Calculated properties

PBEsol run on HfNi2Al5 in I4/mmm, -1.5% biaxial strain in the (001) plane finished: density of states N(E) averaged over approximately EF ± 0.2 eV = 0.283 states/eV per atom, ΔE vs. the undeformed cell = 5.273 meV per atom, direction-averaged in-plane stress σip (positive for tension) = -3.968 GPa
r2SCAN run on rhombohedral CoIn₂NiSn₂ in R3m, no. 160, biaxial ε∥ = +1.6%, (112̄0) plane finished: unit-cell edge length a = 4.387 Å, unit-cell parameter c = 21.68 Å, calculated density = 8.189 g/cm3, mean NN distance = 2.662 Å, minimum distance from Ni to its nearest neighbors = 2.670 Å, longest Ni–neighbour distance in the first coordination sphere = 2.733 Å
SevenNet-l3i5 (machine-learned potential) run on tetragonal Cu₂Fe₂O₅S₂Sr₃ in I4/mmm, no. 139, biaxial ε∥ = -1%, (001) plane finished: atomic volume = 14.7 Å³ per atom
PBEsol run on hexagonal Al₆CoGa₂ in P6̄2m, no. 189 finished: ΔEf = -0.18 eV/atom
PET-MAD-S 1.6 (machine-learned potential) run on cubic IrSb₂ in Fm3̄m, no. 225 finished: polycrystalline shear modulus in the Voigt-Reuss-Hill approximation = 23.22 GPa, Hill-averaged Young's modulus = 65.31 GPa, C11 = 185.2 GPa, C12 = 82.32 GPa, C44 = 12.73 GPa, VRH Poisson's ratio = 0.407
MACE-MPA-0 (machine-learned potential) run on tetragonal Ni₆SbSi in P4/mmm, no. 123 finished: polycrystalline shear modulus in the Voigt-Reuss-Hill approximation = 75.99 GPa, Hill-averaged Young's modulus = 200.1 GPa, C11 = 255.6 GPa, C12 = 145.1 GPa, C13 = 145.0 GPa, C33 = 256.9 GPa
PBEsol+DMFT run on tetragonal AlGaIr₂Mn₂Ti₂ in P4̄m2, no. 115 finished: largest long-lived d-shell local moment in the paramagnetic state = 1.226 Bohr magnetons, largest instantaneous d-shell magnetic moment = 2.196 Bohr magnetons, quasi-particle mass in units of the bare band mass = 2.021
BLYP run on monoclinic Ge₄Ni₃Pt₃ in Cm, no. 8 finished: density of states N(E) averaged over approximately EF ± 0.2 eV = 0.436 states/eV per atom
WC run on orthorhombic LaMn₂NSi in Cmcm, no. 63 (remark: doubtful: it includes the strain energy of another functional's geometry) finished: ΔEf = -0.86 eV/atom
r2SCAN+rVV10 run on Nb2MoWS8 in Pmm2 (remark: doubtful: it includes the strain energy of another functional's geometry) finished: ΔEf = -1.14 eV/atom
r2SCAN run on monoclinic NbPt₁₀Ti in C2/m, no. 12 finished: atomic volume = 15.4 Å³ per atom
r2SCAN+rVV10 run on ZrNb3Se8 in R-3m finished: calculated density = 5.891 g/cm3, mean NN distance = 2.617 Å, unit-cell edge length a = 7.121 Å, unit-cell parameter c = 19.29 Å, avg. NN distance at the Nb site (6 neighbors) = 2.613 Å
r2SCAN+D3(BJ) run on HgTe in P3221 finished: atomic volume = 31.2 Å³ per atom; vs lab value: HgTe (F-43m): volume = 33.50 Å³/atom (diffraction)
optPBE-vdW run on orthorhombic Co₂FeMnNi₄ in Pmm2, no. 25 finished: calculated band gap = 0.00 eV
LDA run on trigonal Co₂NiRuSi₂ in P3m1, no. 156 (remark: without LO-TO splitting) finished: highest-frequency Γ mode without LO–TO splitting = 387 cm-1
HSEsol+SOC run on monoclinic Mo₅Ti₂ in C2/m, no. 12 finished: density of states N(E) averaged over approximately EF ± 0.2 eV = 0.629 states/eV per atom